First-principles data

We ran HSE06 on rhombohedral SrB2S4 (space group R-3) (+1% (0001) biaxial strain) and found that its mean atomic volume is 23 A^3/atom. In experiments on unstrained SrB2S4 (R-3), the volume is 21.93 Å³/atom (diffraction). When orthorhombic Sr2Co2In intermetallic (space group Immm) (in the ferromagnetic phase) is calculated with HSE06, the mean atomic volume is 27 A^3/atom. We ran PET-OMat-S+D3(BJ) (machine-learned potential) on C18H10Te4 (space group P-1) and found that its mean atomic volume is 13 A^3/atom. We ran MACE-MPA-0 (machine-learned potential) on orthorhombic MnIr3Pd intermetallic (space group Imm2) (remark: not the ground state) and found that its mean atomic volume is 14 A^3/atom. When triclinic ordered SrPb2O2Br0.5Cl1.5 (space group P1) (-2% (001) biaxial strain) is calculated with rev-vdW-DF2, the mean atomic volume is 24 A^3/atom. When InGa4P4Sb (space group Imm2) (-1% biaxial strain in the (001) plane) is calculated with GFN1-xTB (tight binding), the mean atomic volume is 24 A^3/atom. We ran SevenNet-l3i5 (machine-learned potential) on orthorhombic zirconium niobium silicide ZrNb3Si2 (space group Fmm2) (+2% (010) biaxial strain) and found that its mean atomic volume is 18 A^3/atom. When orthorhombic Ag2KAsO4 (space group I222) is calculated with PBEsol, the mean atomic volume is 15 A^3/atom. Experimentally, Ag2KAsO4 (I-42m) has a volume of 15.42 Å³/atom (293 K, diffraction). We ran r²SCAN on rhombohedral titanium platinum nickel silicide Ti2PtNiSi2 (space group R3m) (+2.4% [11-20] uniaxial strain) and found that its mean atomic volume is 16 A^3/atom. We ran PET-OMat-S (machine-learned potential) on tetragonal tungsten manganese arsenide WMnAs (space group P4/nmm) (remark: not the ground state) and found that its mean atomic volume is 16 A^3/atom. When Pb3STe2 (space group Immm) (+3% biaxial strain in the (010) plane) is calculated with HSE06, the mean atomic volume is 34 A^3/atom. We ran r²SCAN on orthorhombic scandium nickel telluride Sc7Ni2Te2 (space group Imm2) (-3% [100] uniaxial strain) and found that its mean atomic volume is 21 A^3/atom. We ran MACE-MPA-0 (machine-learned potential) on orthorhombic titanium aluminum oxide Ti2AlO5 (space group Cmcm) and found that its mean atomic volume is 11 A^3/atom. When tetragonal cerium cobalt nickel nitride Ce2CoNiN (space group P4/mmm) is calculated with WC, the mean atomic volume is 17 A^3/atom. When hexagonal Ti3Co2Au3 intermetallic (space group P-62m) is calculated with PET-OMAD-S (machine-learned potential), the mean atomic volume is 15 A^3/atom. We ran EAM (force field) on monoclinic Ag8Cu intermetallic (space group C2/m) (+1.5% (100) biaxial strain) and found that its mean atomic volume is 17 A^3/atom. When rock-salt MgS (space group Fm-3m) is calculated with vdW-DF3-opt2, the mean atomic volume is 18 A^3/atom. Measurements on it find a volume of 17.61 Å³/atom (diffraction). When monoclinic AlB2N3 (space group Cm) (P = 4.5 GPa) is calculated with rev-vdW-DF2, the mean atomic volume is 9 A^3/atom. When cubic cesium indium fluoride Cs3InF6 (space group Fm-3m) is calculated with PET-MAD-S 1.6 (machine-learned potential), the mean atomic volume is 23 A^3/atom. When rhombohedral titanium molybdenum carbide Ti2Mo2C3 (space group R-3m) is calculated with PET-OMat-S (machine-learned potential), the mean atomic volume is 12 A^3/atom. When orthorhombic SiH2ClI (space group Pna2_1) is calculated with r2SCAN+D3(BJ), the mean atomic volume is 24 A^3/atom. We ran MACE-MPA-0 (machine-learned potential) on monoclinic barium calcium tantalum oxide Ba2CaTaO6 (space group C2/m) (-1% (001) biaxial strain) and found that its mean atomic volume is 16 A^3/atom. We ran N12 on orthorhombic Mg2PN3 (space group Cmc2_1) (-0.75% [001] uniaxial strain) and found that its mean atomic volume is 10 A^3/atom. Experimentally, unstrained Mg2PN3 (Cmc21) has a volume of 10.87 Å³/atom (diffraction). When tetragonal Pd5AuCd2 intermetallic (space group I4/mmm) is calculated with SevenNet-l3i5 (machine-learned potential), the mean atomic volume is 17 A^3/atom. We ran r2SCAN+D3(BJ) on rhombohedral S (-1.5% (11-20) biaxial strain) and found that its mean atomic volume is 23 A^3/atom. Experiment gives unstrained S (R-3) a volume of 24.10 Å³/atom (diffraction). When LaCoGe2 (space group Cmcm) is calculated with PET-OMat-S (machine-learned potential), the mean atomic volume is 20 A^3/atom. We ran r²SCAN on orthorhombic Mg5Ni6Al intermetallic (space group Immm) and found that its mean atomic volume is 13 A^3/atom. We ran PET-OMat-S (machine-learned potential) on tetragonal Bi2Sr5OTe (space group P4/mmm) (P = 3 GPa) and found that its mean atomic volume is 32 A^3/atom. We ran r²SCAN on rhombohedral InAsS2 (space group R-3m) and found that its mean atomic volume is 23 A^3/atom. We ran HISS on tetragonal PdPtNiGa intermetallic (space group P4/nmm) and found that its mean atomic volume is 13 A^3/atom. When hexagonal tin magnesium fluoride SnMg2F6 (space group P-62m) (+0.5% [0001] uniaxial strain) is calculated with PBEsol, the mean atomic volume is 14 A^3/atom. We ran SCAN0 on tetragonal Al2GeSe (space group I-42d) (P = 4 GPa) and found that its mean atomic volume is 22 A^3/atom.